crystal; space group; case; functional; remark; result; lab value
Pd7Se2; #14; -; DFT-PBE; -; calculated band gap Eg 0.00 eV; -
Nb2O5; #55; -; DFT-PBEsol; -; structural energy difference relative to the I4/mmm form -63.02 meV/atom; -
SnF4; I4/mmm; +0.8% biaxial strain in the (001) plane; DFT (LDA); -; cell volume per atom 12.4 Å^3/atom; unstrained SnF4 (I4/mmm): volume = 13.01 Å³/atom (diffraction)
CoTiO2Br2; -; 2D form, +2% uniaxial strain in its plane, at right angles to a shortest lattice vector, other dimensions held; DFT-PBEsol; doubtful; electron work function 5.77 eV; -
NbPCl; #187; -; DFT-r2SCAN; -; density of states within about 0.2 eV of the Fermi energy 0.453 states/eV per atom; -
Hf4Si3Ge; Cmmm; -; PET-OMAD-S (machine-learned potential); without LO-TO splitting; highest-frequency Γ mode without LO–TO splitting 339 1/cm; -
PAsO4; Pnma; -2.4% biaxial strain in the (001) plane; MACE-MPA-0+D3(BJ) (machine-learned potential); -; cell volume per atom 12.7 Å^3/atom; unstrained PAsO4 (Pnma): volume = 12.71 Å³/atom (diffraction)
ScBi2AlO6; R3; -; DFT-PBE; -; me* 0.55 m_e; -
In4Ga2P3As3; #8; -1.5% uniaxial strain along [001]; DFT-PBEsol; -; "energy relative to the unstrained structure 1.677 meV/atom; longitudinal stress in uniaxial tension (+) or compression (−) -1.410 GPa"; -
CoPdNi2; I-4m2; -; EAM (force field); -; softest optical mode frequency at q = 0 (negative if unstable) 161.0 1/cm; -
PtP2SnSe6; #5; -1% uniaxial strain along [001]; rev-vdW-DF2; -; "longest center-to-vertex distance in the Sn coordination polyhedron 3.269 Å; ⟨ε⊥⟩ 0.149 %"; -
HfPtSe4; #10; -; TPSS; doubtful: the gap is so narrow that the bands may be crossed or inverted; calculated band gap Eg 0.08 eV; -
cubic Laves phase HfV2; -; -; DFT-PBE; -; cell volume per atom 16.4 Å^3/atom; volume = 16.97 Å³/atom (diffraction)
NbTeF2; #123; -; DFT (LDA); -; "density of states within about 0.2 eV of the Fermi energy 0.527 states/eV per atom; average band velocity magnitude at EF 4.930 10⁵ m/s"; -
PbAl2ZrO6; #123; -; DFT-PBEsol; -; "lattice parameter along the a axis 3.688 Å; c 7.452 Å; D_calc 7.345 g/cm3; average nearest-neighbor distance 1.985 Å"; -
Ga6N5P; Cm; -; GFN1-xTB (tight binding); -; "shear modulus (VRH average) 45.42 GPa; Hill-averaged Young's modulus 115.9 GPa"; -
ZrNb2V3N6; #156; -1% uniaxial strain along [0001]; PET-OMAD-S (machine-learned potential); -; cell volume per atom 9.6 Å^3/atom; -
WRe3O12; #25; +0.8% uniaxial strain along [100]; rVV10; -; "lattice parameter along the a axis 3.805 Å; b-axis lattice constant 3.796 Å; c 13.96 Å; D_calc 7.695 g/cm3; average nearest-neighbor distance 1.823 Å; min. W–1NN distance 1.713 Å"; -
alpha-cristobalite GeO2; #92; -; DFT-PBEsol; -; ε(0) 5.7; GeO2 (phase not stated): static permittivity = 7.44 (in the basal plane, 298 K, infrared)
TiO2; #180; +4.5% shear strain between [1-100] and [11-20]; DFT-PBEsol; -; "orientationally averaged electronic relative permittivity εr,∞ 3.669; long-wavelength refractive index n∞ averaged over polarisation directions 1.915"; "unstrained TiO2 (phase not stated): refractive index = 2.7 (in the visible); unstrained TiO2 (rutile, P42/mnm): electronic permittivity = 7.37 (weighted mean over directions)"
PdPtNi2; #10; -; DFT (LDA); -; net spin moment 0.53 Bohr magnetons per atom; -
Li8PbO6; #148; -; MACE-MPA-0 (machine-learned potential); -; cell volume per atom 9.6 Å^3/atom; volume = 9.24 Å³/atom (diffraction)
NiSi; #59; +2.4% uniaxial strain along [010]; DFT-PBEsol; -; softest optical mode frequency at q = 0 (negative if unstable) 173.3 1/cm; -
SnHfSi2O8; #6; -; MACE-MPA-0 (machine-learned potential); -; incompressibility 223 GPa; -